DFT results

Crystal & Symmetry & System & measured & Functional & Computed band gap [eV] \\
\hline
Ba₂Cu₃O₄Cl₂ & I4/mmm & - & - & HSEsol & 1.96 \\
cobalt diphosphide & P2₁/c & structure from r2SCAN relaxation & band gap = 0.34 eV (powder, temperature dependence of resistivity) & DD-r2SCANH & 0.74 \\
Li₂In₂GeS₆ & Cc & - & band gap = 3.45 eV (powder) & B3LYP & 3.43 \\
wurtzite silver(I) iodide & - & - & band gap = 2.8 eV & PBE0 & 3.20 \\